Calculated properties

At the r2SCAN level, CrNi4 (space group #87) shows a density of states within about 0.4 eV of the Fermi energy of 1.281 states/eV per atom and a highest phonon frequency at q = 0 for the cell used in the calculation of 292.3 1/cm.
According to PBEsol, LaIrSb (space group #194) has a density of states within about 0.2 eV of the Fermi energy of 0.946 states/eV per atom, a Hill-averaged shear modulus GH of 17.41 GPa, an aggregate Young's modulus Y (VRH) of 49.31 GPa, an elastic stiffness coefficient c11 of 174.9 GPa, an elastic stiffness coefficient c12 of 164.7 GPa and an elastic stiffness coefficient c13 of 73.31 GPa.
At the PBEsol level, MoCuNi2 (space group #119) shows a (ρλ)_avg over directions of 10.05 10⁻¹⁶ Ω m², a bulk resistivity × MFP, basal plane of 7.697 10⁻¹⁶ Ω m², a c-axis resistivity scaling figure of merit (ρ0λ) of 25.78 10⁻¹⁶ Ω m², a νH of 0.373, a longitudinal sound velocity vl (polycrystalline) of 5.776 km/s and a polycrystalline transverse sound velocity of 2.602 km/s.
According to rVV10, V3Se2 (space group #139) (remark: without LO-TO splitting) has a top zone-centre optical mode of 349 1/cm.
According to HISS, Ta5V (space group #123) has a computed E_gap of 0.0 eV.
According to MACE-MPA-0 (machine-learned potential), TiCr5 (space group #12) (fixed TiV5 cell) has a min. optical phonon freq. at Γ (imag. as negative) of 164.6 1/cm.
According to SevenNet-l3i5 (machine-learned potential), MgTiTeO6 (space group #149) has an elastic stiffness coefficient c44 of 38.15 GPa, a νH of 0.289, a longitudinal sound velocity vl (polycrystalline) of 6.048 km/s, a polycrystalline transverse sound velocity of 3.295 km/s and a Debye temperature (elastic) of 483.4 K.
According to vdW-DF-C09, NaCl-type CdS (+3% strain applied along the [001] axis) (remark: without LO-TO splitting) has a top zone-centre optical mode of 169 1/cm. Experimentally, CdS (F-43m) has a highest zone-centre phonon of 246 cm⁻¹ (film, 4.1 nm, 100 K, in situ resonant Raman).
At the LDA level, Zr3WSSe7 (space group #6) shows a density of states within about 0.4 eV of the Fermi energy of 0.509 states/eV per atom.
According to HISS, Pt2CoAl3 (space group #123) (-0.75% strain applied along the [110] axis) has a min. optical phonon freq. at Γ (imag. as negative) of 52.31 1/cm.
According to r2SCAN, YWN3 (space group #161) (remark: without LO-TO splitting) has a top zone-centre optical mode of 984 1/cm.
At the LDA level, Rb2NaRhBr6 (space group #164) shows a cell volume per atom of 30 Å³/atom.
At the r2SCAN level, ordered AlP0.25As0.25Sb0.5 (space group #160) shows a min. optical phonon freq. at Γ (imag. as negative) of 47.38 1/cm, a mean phonon thermal conductivity κph at a temperature of 300 K of 28.54 W/m·K, a κ_lat ⊥ c at 300 K of 33.36 W/m·K and a directionally averaged lattice thermal conductivity at 300 K without isotope scattering of 28.92 W/m·K.
At the PBEsol level, Cd3HgZn3Se7 (space group R3m) shows a cell volume per atom of 26 Å³/atom.
According to LDA, ScHf3Ti2 (space group #189) has a density of states within about 0.2 eV of the Fermi energy of 0.891 states/eV per atom.
At the r²SCAN+SOC level, HfPdCuGa2 (space group I-4m2) (on the lattice of HfPdCuSi2) shows a density of states within about 0.2 eV of the Fermi energy of 0.580 states/eV per atom.